Simulation summary

When CuFe7C2 [P4/mmm] (-1.5% biaxial strain in the (001) plane, other dimensions held) is calculated with DFT-PBE, the magnetic moment per atom is 1.30 Bohr magnetons per atom.

We ran DFT-PBEsol on V3Al [Pm-3n] (spins alternating (111) planes) and found that its magnetic moment per atom is 0.00 Bohr magnetons per atom.

When Y3CeO4 [Amm2] (at 15 GPa) is calculated with hybrid DFT (HSE06), the magnetic moment per atom is 0.12 Bohr magnetons per atom.

When FeCoNi [P3m1] is calculated with DFT-PBEsol, the magnetic moment per atom is 1.63 Bohr magnetons per atom. When Fe0.333Co0.333Ni0.333 (alloy, Fm-3m) is measured, the saturation moment per atom is 1.702 μB (5 K, SQUID magnetometry).

We ran r2SCAN+rVV10 on MoReSe4 [P-6m2] and found that its magnetic moment per atom is 0.17 Bohr magnetons per atom.

We ran DFT-PBE on SmLaSb2Te2 [P4mm] and found that its magnetic moment per atom is 0.87 Bohr magnetons per atom.

When Rb2AgFeF6 [I4/mmm] is calculated with PBE+U, the magnetic moment per atom is 0.00 Bohr magnetons per atom.

When TiVO4 [Cmmm] (+2.4% biaxial strain in the (100) plane) is calculated with DFT-PBEsol, the magnetic moment per atom is 0.17 Bohr magnetons per atom.

When manganese diboride [P6/mmm] (-3.6% biaxial strain in the (11-20) plane, other dimensions held) is calculated with optB88-vdW (remark: not the ground state), the magnetic moment per atom is 0.55 Bohr magnetons per atom. As measured, unstrained MnB2 (P6/mmm) has a saturation moment per atom of 0.19 μB (per Mn atom, corrected for Mn3B4 impurity).

We ran WC on Cr2HfZrN4 [Cmmm] (-3% biaxial strain in the (001) plane) and found that its magnetic moment per atom is 0.69 Bohr magnetons per atom.

When Sr2SbVO6 [Pm] (+2% uniaxial strain along [100]) is calculated with vdW-DF-C09, the magnetic moment per atom is 0.07 Bohr magnetons per atom.

When CrBr3 [R-3] (-1.5% uniaxial strain along [1-100], other dimensions held) is calculated with rev-vdW-DF2, the magnetic moment per atom is 0.75 Bohr magnetons per atom. As measured, unstrained CrBr3 (layered rhombohedral, R-3) has a saturation moment per atom of 0.75 μB (magnetization).

When Fe13Co3 [P4/mmm] is calculated with DFT (r2SCAN), the magnetic moment per atom is 2.49 Bohr magnetons per atom.

We ran PBE+U on CsMg2V3O10 [P4/mmm] and found that its magnetic moment per atom is 0.00 Bohr magnetons per atom.

We ran DFT-PBE on CoAgCu6 [P4/mmm] and found that its magnetic moment per atom is 0.14 Bohr magnetons per atom.

We ran DFT (r2SCAN) on CuFe2Se4 [Fd-3m] and found that its magnetic moment per atom is 0.40 Bohr magnetons per atom.